{"compound": "Sn2HfS4Se2", "space_group": "P-3m1, No. 164", "method": "BEEF-vdW", "average volume per atom [Å^3/atom]": 26.4}
{"compound": "tetragonal BaO2", "space_group": "I4/mmm, No. 139", "system": "uniaxial [110] strain of +0.75%", "method": "PBEsol", "ΔE vs. the undeformed cell [meV atom⁻¹]": 0.286, "axial stress under uniaxial loading (tensile positive) [GPa]": 0.977}
{"compound": "Ga6P5As", "space_group": "P-4m2, No. 115", "method": "SCAN+rVV10", "average volume per atom [Å^3/atom]": 20.5}
{"compound": "AuNiTi2", "space_group": "P4mm, No. 99", "method": "LDA", "C13 [GPa]": 155.9, "C33 [GPa]": 242.8, "C44 [GPa]": 106.4, "ν (Hill average)": 0.325, "polycrystalline longitudinal elastic wave velocity v_l [km s⁻¹]": 5.265, "v_t (polycrystal) [km s⁻¹]": 2.679}
{"compound": "PdPt5", "space_group": "P2/m, No. 10", "method": "HSE06", "average volume per atom [Å^3/atom]": 15.1}
{"compound": "Sn3NiCa", "space_group": "I4mm, No. 107", "method": "PBEsol", "(ρλ)_ab [10⁻¹⁶ Ω m²]": 19.04, "ρλ figure of merit for c-axis transport [10⁻¹⁶ Ω m²]": 22.04, "ν (Hill average)": 0.389, "polycrystalline longitudinal elastic wave velocity v_l [km s⁻¹]": 3.713, "v_t (polycrystal) [km s⁻¹]": 1.584, "Debye temperature derived from elastic moduli [K]": 186.7}
{"compound": "In3AuTi4", "space_group": "P4/mmm, No. 123", "method": "optB88-vdW", "enthalpy of formation [eV/atom]": -0.22}
{"compound": "AlAg2", "space_group": "P-62m, No. 189", "method": "r²SCAN", "enthalpy of formation [eV/atom]": -0.06}
{"compound": "HfBaN2", "space_group": "P4/nmm, No. 129", "method": "MS-B86bl", "average volume per atom [Å^3/atom]": 18.0}
{"compound": "Ca3SiO", "space_group": "Imma", "system": "+2% biaxial strain in the (001) plane", "method": "PBEsol", "average volume per atom [Å^3/atom]": 20.9, "measured": "unstrained Ca3SiO (Pnma): volume 20.98 Å³/atom (diffraction)"}
{"compound": "Ga3In3S3Te2Se", "space_group": "P31m, No. 157", "method": "HSE06+D3(BJ)", "calculated minimum vertical band gap [eV]": 1.034}
{"compound": "B20 MnSi", "system": "ε_biax = +0.75% in the (001) plane", "method": "PET-OMat-S (machine-learned potential)", "remark": "without LO-TO splitting", "highest optical phonon frequency at Γ [cm⁻¹]": 452, "measured": "unstrained MnSi (P213): highest zone-centre phonon 447 cm⁻¹ (single crystal, 288 K, Raman scattering)"}